DFT results

With HSE06, we obtain for KNiO<sub>6</sub>I (P312) (+1.2% [0001] uniaxial strain) a lattice constant a of 4.929 Å, a lattice constant c of 6.193 Å, a density of 4.086 g/cm³, a mean distance to the nearest neighbour of 1.964 Å, a shortest distance from O to its first shell of neighbours of 1.863 Å and a longest distance from O to its first shell of neighbours of 1.871 Å.
With HSE06, we obtain for CaSrPBr (R3m) a computed band gap of 2.40 eV.
With PBEsol, we obtain for KVO<sub>2</sub> (C2/m) a density of 4.303 g/cm³, a mean distance to the nearest neighbour of 2.168 Å, a lattice constant a of 5.269 Å, a lattice constant b of 2.980 Å, a lattice constant c of 6.252 Å and a β of the conventional cell of 106.3 °.
With rVV10, we obtain for CH7N7O4 (Pc) (+0.75% biaxial strain in the (001) plane) a computed band gap of 2.12 eV.
In the lab, unstrained AlP (cubic, F-43m) shows a smallest direct gap of 3.6 eV (4.2 K, at Γ point). Calculations on wurtzite aluminum phosphide (P6<sub>3</sub>mc) (under biaxial strain of -0.75% in the (0001) plane) with HSE06 yield a computed smallest direct gap of 3.383 eV.
With HSEsol, we obtain for Pd<sub>4</sub>Cu<sub>5</sub> (Immm) a volume of 12.9 Å³ per atom.
With HSE06, we obtain for MgLa4Ag2Zn (R-3m) (+1% uniaxial strain along [0001]) a density of states within about 0.2 eV of the Fermi level of 0.929 states/eV per atom, an energy relative to the unstrained cell of 0.582 meV/atom and a uniaxial stress, positive in tension of 0.648 GPa.
Calculations on MgMnSi (P4/nmm) with AM05+SOC yield a magnetic moment of 0.56 μB per atom.
With HSE06+D3(BJ), we obtain for C<sub>10</sub>H<sub>8</sub>Br<sub>2</sub>F<sub>2</sub>Sb<sub>2</sub>Pt (P-1) (remark: doubtful: it includes the strain energy of another functional's geometry) a formation energy of 0.01 eV per atom.
With PET-OMat-S+D3(BJ) (machine-learned potential), we obtain for ScGaWO<sub>6</sub> (P-31c) an elastic constant C44 of 89.31 GPa, a Poisson's ratio (Hill average) of 0.293, a longitudinal speed of sound in a polycrystal of 6.604 km/s, a transverse speed of sound in a polycrystal of 3.574 km/s and an elastic Debye temperature of 527.8 K.
With PBEsol, we obtain for PdIn<sub>5</sub> (P4/mmm) (+0.75% [110] uniaxial strain) a density of states within about 0.2 eV of the Fermi level of 0.380 states/eV per atom, an energy relative to the unstrained cell of 0.203 meV/atom and a uniaxial stress, positive in tension of 0.345 GPa.
With HSE06, we obtain for Mg<sub>7</sub>S<sub>2</sub>Se<sub>2</sub>Te<sub>3</sub> (R3m) (under biaxial strain of -1.5% in the (11-20) plane) a computed smallest direct gap of 2.339 eV, an energy relative to the unstrained cell of 3.069 meV/atom and a mean in-plane stress, positive in tension of -1.140 GPa.
Calculations on carbon disulfide (Pnma) with r²SCAN+D3(BJ) (remark: doubtful) yield an electron effective mass of 1.47 electron masses.
Calculations on BaTa<sub>7</sub>O<sub>9</sub> (P4/mmm) with r2SCAN yield a lattice constant a of 4.191 Å, a lattice constant c of 12.40 Å, a density of 11.80 g/cm³ and a mean distance to the nearest neighbour of 2.144 Å.
Calculations on HfZr<sub>2</sub>Ag (P4/mmm) with r2SCAN yield a volume of 21.4 Å³ per atom.
With PET-OMat-S (machine-learned potential), we obtain for GdMnRuPb<sub>2</sub> (I-4m2) a volume of 23.0 Å³ per atom.
With PBEsol, we obtain for CoMn (P3m1) ((10-10) biaxial strain, ε<sub>∥</sub> = +2.4%, ε<sub>⊥</sub> = 0) a magnetic moment of 0.72 μB per atom.
With vdW-DF3-opt1, we obtain for SrCaTe<sub>4</sub> (P4/nbm) a volume of 31.9 Å³ per atom.
Calculations on Na<sub>2</sub>CdSTe (P3m1) with r2SCAN yield an electron effective mass of 0.16 electron masses.
Calculations on MnFe8Pt2Pd (Amm2) with HSE06 (remark: not the ground state; doubtful: the cells may differ in a second way, such as a distortion that only some of them made, so their differences needn't come from the stated change) yield a density of states within about 0.4 eV of the Fermi level of 0.344 states/eV per atom.
Calculations on SrIn<sub>2</sub>CdCl<sub>6</sub> (R3) with HLE16 yield an electron effective mass of 1.25 electron masses.
Calculations on Ba<sub>2</sub>ScTaO<sub>6</sub> (P4/mmm) (-1.5% axial strain along [001] at fixed cross-section) with PBEsol yield a mean distance to the nearest neighbour of 2.155 Å, a shortest distance from O to its first shell of neighbours of 1.934 Å and a longest distance from O to its first shell of neighbours of 2.143 Å.
With PET-OMAD-S (machine-learned potential), we obtain for InPbSb (P6<sub>3</sub>mc) (under biaxial strain of -3% in the (0001) plane) an energy relative to the unstrained cell of 7.739 meV/atom and a mean in-plane stress, positive in tension of -1.343 GPa.
In the lab, C22F14 (P21/c) shows an optical gap of 1.78 eV (film, spectroscopic ellipsometry). With HSE06+D3, we obtain for perfluoropentacene (C2/m) (at a pressure of 8 GPa) a computed smallest direct gap of 2.995 eV.
In experiments on AgAlTe2 (I-42d), the band gap is 2.27 eV (chalcopyrite, direct). Calculations on AgAlTe2 (I-42d) with WC yield a computed band gap of 1.07 eV.
Calculations on C<sub>8</sub>H<sub>6</sub>F<sub>3</sub>NO (P-1) (at a pressure of 4.5 GPa) with evGW@r²SCAN yield a computed smallest direct gap of 6.020 eV.
Calculations on Hf<sub>8</sub>Co<sub>4</sub>SnSb<sub>3</sub> (Cm) with PBEsol yield a density of states within about 0.4 eV of the Fermi level of 0.728 states/eV per atom.
Calculations on CoMgGe (P4/nmm) with vdW-DF2 (remark: doubtful: it includes the strain energy of another functional's geometry) yield a formation energy of -0.16 eV per atom.
Calculations on Pb<sub>3</sub>ZnSnS<sub>5</sub> (R3m) with MACE-MPA-0 (machine-learned potential) yield a volume of 25.4 Å³ per atom.
With PET-OMat-S (machine-learned potential), we obtain for Sn<sub>2</sub>VTe<sub>4</sub> (P-1) an elastic Debye temperature of 168.3 K.
Calculations on FeTi<sub>2</sub>Te<sub>4</sub> (C2/m) with HSE06 yield a computed band gap of 0.00 eV.
Calculations on HfZr<sub>2</sub>S<sub>6</sub> (C2/m) with r²SCAN+D3(BJ) yield a lattice constant a of 13.29 Å, a lattice constant b of 3.654 Å, a lattice constant c of 8.616 Å, a density of 4.532 g/cm³, a mean distance to the nearest neighbour of 2.546 Å and a β of the conventional cell of 104.3 °.